Calculated properties

Fr4ZnSb2 (space group R-3m) was studied in DFT-HSE06 (remark: without LO-TO splitting), where its highest phonon wavenumber at q = 0 (without LO–TO splitting) equals 271 cm⁻¹.
Hg4MgS5 (space group I-4m2, No. 119) was studied in DFT-r2SCAN (remark: without LO-TO splitting), where its highest phonon wavenumber at q = 0 (without LO–TO splitting) equals 344 cm⁻¹.
Within DFT (LDA), Cd4S3Te (space group Cm, No. 8) (remark: without LO-TO splitting) is found to have a highest phonon wavenumber at q = 0 (without LO–TO splitting) of 286 cm⁻¹.
Within DFT-HSE06, AgBrCaI5 (space group P1, No. 1) (remark: without LO-TO splitting) is found to have a highest phonon wavenumber at q = 0 (without LO–TO splitting) of 194 cm⁻¹.
Within DFT-PBEsol, OTi6 (space group P-31m, No. 162) (-1% uniaxial strain along [11-20]) (remark: without LO-TO splitting) is found to have a highest phonon wavenumber at q = 0 (without LO–TO splitting) of 524 cm⁻¹.
Within PET-OMat-S (machine-learned potential), TiMoPtAl3 (space group Amm2) (remark: without LO-TO splitting) is found to have a highest phonon wavenumber at q = 0 (without LO–TO splitting) of 358 cm⁻¹.
Within MACE-MPA-0 (machine-learned potential), BaS3Si (space group C2/m, No. 12) (remark: without LO-TO splitting) is found to have a highest phonon wavenumber at q = 0 (without LO–TO splitting) of 553 cm⁻¹.
Within SevenNet-0+D3(BJ) (machine-learned potential), Mg3Zn4S5Se2 (space group R3m) (remark: without LO-TO splitting) is found to have a highest phonon wavenumber at q = 0 (without LO–TO splitting) of 360 cm⁻¹.
Ge3O6Sn (space group R3, No. 146) (at 0.5 GPa) was studied in optB88-vdW (remark: without LO-TO splitting), where its highest phonon wavenumber at q = 0 (without LO–TO splitting) equals 604 cm⁻¹.
In experiments on BaSi2 (orthorhombic, Pnma), the highest zone-centre phonon is 486 cm⁻¹ (film, Raman microscopy). Within DFT-PBEsol, barium disilicide (space group P4332, No. 212) (+2.4% biaxial strain in the (001) plane, other dimensions held) (remark: without LO-TO splitting) is found to have a highest phonon wavenumber at q = 0 (without LO–TO splitting) of 341 cm⁻¹.
Within SevenNet-0 (machine-learned potential), RhV (space group Cmmm, No. 65) (+3% biaxial strain in the (100) plane) (remark: without LO-TO splitting) is found to have a highest phonon wavenumber at q = 0 (without LO–TO splitting) of 280 cm⁻¹.
Within PET-MAD-S 1.6+D3(BJ) (machine-learned potential), alpha-magnesium chloride (remark: without LO-TO splitting) is found to have a highest phonon wavenumber at q = 0 (without LO–TO splitting) of 353 cm⁻¹.
Within PET-MAD-S 1.6 (machine-learned potential), Ir5Pt (space group Cmmm, No. 65) (+2% biaxial strain in the (001) plane) (remark: without LO-TO splitting) is found to have a highest phonon wavenumber at q = 0 (without LO–TO splitting) of 187 cm⁻¹.
GaLiRh2 (space group Fm-3m, No. 225) (on the lattice of LiRh2Al) was studied in GAM (remark: without LO-TO splitting), where its highest phonon wavenumber at q = 0 (without LO–TO splitting) equals 465 cm⁻¹.
Ga3NiPt2Y3 (space group P-62m, No. 189) was studied in DFT-PBEsol (remark: without LO-TO splitting), where its highest phonon wavenumber at q = 0 (without LO–TO splitting) equals 209 cm⁻¹.
MoCo (space group P4/mmm) (-1% biaxial strain in the (001) plane) was studied in DFT-HSE06 (remark: without LO-TO splitting), where its highest phonon wavenumber at q = 0 (without LO–TO splitting) equals 255 cm⁻¹.
HfRu2Sb2Zr (space group P-4m2, No. 115) was studied in DFT-HSE06 (remark: without LO-TO splitting), where its highest phonon wavenumber at q = 0 (without LO–TO splitting) equals 203 cm⁻¹.
Cl2MnO2Sr2 (space group I4/mmm, No. 139) was studied in DFT-r2SCAN (remark: without LO-TO splitting), where its highest phonon wavenumber at q = 0 (without LO–TO splitting) equals 492 cm⁻¹.
Within GFN1-xTB (tight binding), In4PN3 (space group Cm) (remark: without LO-TO splitting) is found to have a highest phonon wavenumber at q = 0 (without LO–TO splitting) of 412 cm⁻¹.
CoNiTa4 (space group I422, No. 97) (+1.5% uniaxial strain along [001]) was studied in SevenNet-l3i5 (machine-learned potential) (remark: without LO-TO splitting), where its highest phonon wavenumber at q = 0 (without LO–TO splitting) equals 257 cm⁻¹.
Within DFT-PBEsol, Al4AuCu3 (space group P4/mmm, No. 123) (remark: without LO-TO splitting) is found to have a highest phonon wavenumber at q = 0 (without LO–TO splitting) of 303 cm⁻¹.
CoNbSi2Ti (space group I-4m2, No. 119) (at 2.5 GPa) was studied in DFT-r2SCAN (remark: without LO-TO splitting), where its highest phonon wavenumber at q = 0 (without LO–TO splitting) equals 561 cm⁻¹.
Within SevenNet-0+D3(BJ) (machine-learned potential), sodium tellurate (space group I-42m, No. 121) (remark: without LO-TO splitting) is found to have a highest phonon wavenumber at q = 0 (without LO–TO splitting) of 769 cm⁻¹.
Within DFT-PBEsol, AlMo2Rh (space group P4/mmm, No. 123) (remark: without LO-TO splitting) is found to have a highest phonon wavenumber at q = 0 (without LO–TO splitting) of 324 cm⁻¹.
Br3Ca (space group P-1, No. 2) was studied in DFT-r2SCAN (remark: without LO-TO splitting), where its highest phonon wavenumber at q = 0 (without LO–TO splitting) equals 236 cm⁻¹.
Within DFT-PBEsol, CdTl2SiSe4 (space group I-42m) (remark: without LO-TO splitting) is found to have a highest phonon wavenumber at q = 0 (without LO–TO splitting) of 390 cm⁻¹.
Within DFT-r2SCAN, AlHfNiRu (space group F-43m, No. 216) (remark: without LO-TO splitting) is found to have a highest phonon wavenumber at q = 0 (without LO–TO splitting) of 286 cm⁻¹.
Within GAM, tungsten dioxide (space group Fm-3m, No. 225) (remark: without LO-TO splitting) is found to have a highest phonon wavenumber at q = 0 (without LO–TO splitting) of 511 cm⁻¹.
CuN2S2Sc3 (space group P-4m2, No. 115) (on the lattice of CuIn3N2S2) was studied in MACE-MPA-0 (machine-learned potential) (remark: without LO-TO splitting), where its highest phonon wavenumber at q = 0 (without LO–TO splitting) equals 506 cm⁻¹.
Within DFT-HSE06, AgBaCuSr (space group F-43m, No. 216) (remark: without LO-TO splitting) is found to have a highest phonon wavenumber at q = 0 (without LO–TO splitting) of 105 cm⁻¹.
Within DFT-PBEsol, Al2La2O2SSe3 (space group Pmc21, No. 26) (on the lattice of La2Ga2O2Se3S) (remark: without LO-TO splitting) is found to have a highest phonon wavenumber at q = 0 (without LO–TO splitting) of 770 cm⁻¹.
AlMoTaTi (space group F-43m, No. 216) was studied in PET-OMAD-S (machine-learned potential) (remark: without LO-TO splitting), where its highest phonon wavenumber at q = 0 (without LO–TO splitting) equals 333 cm⁻¹.